DFT results

When BrGaY (space group P-3m1, trigonal) is calculated with r²SCAN+rVV10, the formation energy is -1.43 eV per atom. When the (331) Al2LiRh surface (space group Fm-3m, cubic) is calculated with r²SCAN+rVV10, the surface energy is 1.65 J/m². When the (001) GaIr2Y2 surface (space group Immm, orthorhombic) is calculated with r2SCAN, the work function is 2.59 eV. We ran r²SCAN+rVV10 on RuB2-type B2Os and found that its density is 12.86 g/cm3, its E_hull (compound itself excluded from the hull) is -5 meV/atom, its crystal binding energy relative to isolated atoms is 7.23 eV per atom and its Fermi-level density of states is 0.18 per eV per atom. When B2Os (Pmmn) is measured, the density is 12.83 g/cm³ (orthorhombic, theoretical density from lattice). We ran r²SCAN+rVV10 on La2SbTe (space group P4/mmm, tetragonal) and found that its net spin moment is 0.00 μB per atom. We ran HSE06 on Na7Lu8AuS16 (space group Cm) (no spin) and found that its calculated band gap is 2.82 eV. We ran r2SCAN on As26Ga27P (space group F-43m, cubic) and found that its net spin moment is 0.00 μB per atom. We ran r²SCAN+rVV10 on the (110) Li2PbRh surface (space group F-43m, cubic) and found that its work function is 3.92 eV. We ran r²SCAN+rVV10 on the (112) In3Sc surface (space group I4/mmm, tetragonal) and found that its work function is 3.91 eV. We ran r2SCAN on Cu26Pb (space group Fm-3m, cubic) and found that its shear modulus G is 40 GPa and its tensile modulus is 111 GPa. We ran r2SCAN on the (111) LiRuSc2 surface (space group Fm-3m, cubic) and found that its work function is 2.82 eV. We ran r2SCAN on the (310) Si31Ti surface (space group I-43m, cubic) (remark: may be polar) and found that its surface energy is 1.53 J/m². We ran r²SCAN, against HSE06's band edges on Tl on Cd's site in CdZn3Se4 (space group P-43m) and found that its donor depth below Ec is 0.50 eV and its ionisation energy of the defect's deepest level with respect to the closer band edge is 0.50 eV. We ran r2SCAN on the (110) In2LiPt surface (space group Fm-3m, cubic) and found that its work function is 3.83 eV. We ran r²SCAN+rVV10 on the (001) surface of Ce2SbTe (space group P4/mmm) and found that its surface energy is 0.67 J/m². When the (110) surface of Y2AsSe (space group P4/mmm) is calculated with r²SCAN+rVV10, the surface energy is 0.83 J/m². When D022-Al3Sc is calculated with r²SCAN+rVV10, the density is 2.99 g/cm3, the E_hull (compound itself excluded from the hull) is 106 meV/atom, the crystal binding energy relative to isolated atoms is 4.24 eV per atom and the Fermi-level density of states is 0.47 per eV per atom. When Al3Sc (Pm-3m) is measured, the density is 3.032 g/cm³ (X-ray density). We ran r²SCAN+rVV10 on the (0001) BaGaGeH surface (space group P3m1, trigonal) (remark: may be polar) and found that its surface energy is 0.91 J/m². We ran r2SCAN on M'-YTaO4 (space group P2/c) and found that its atomic volume is 12.3 A^3/atom. As measured, it has a volume of 12.25 Å³/atom (diffraction). We ran r2SCAN on the (112) surface of Y2Ir2Al (space group Immm) and found that its work function is 3.58 eV. We ran r2SCAN on wurtzite AlN (space group P63mc) and found that its density is 3.28 g/cm3, its E_hull (compound itself excluded from the hull) is -1634 meV/atom and its crystal binding energy relative to isolated atoms is 5.83 eV per atom. Experiment gives AlN (P63mc) a density of 3.26 g/cm³ (point group 6mm) and a cohesive energy of 5.76 eV per atom (heats of formation). We ran r²SCAN+rVV10 on B2Be (space group Cmcm, orthorhombic) and found that its density is 2.21 g/cm3, its E_hull (compound itself excluded from the hull) is -40 meV/atom, its crystal binding energy relative to isolated atoms is 5.59 eV per atom and its Fermi-level density of states is 0.08 per eV per atom. Experimentally, B2Be (hexagonal, P6/mmm) has a density of 2.42 g/cm³ (theoretical density). We ran r2SCAN on Heusler AlAu2Sc and found that its formation energy is -0.73 eV per atom. When the (211) BiSi31 surface (space group I-43m, cubic) is calculated with r2SCAN, the surface energy is 1.37 J/m².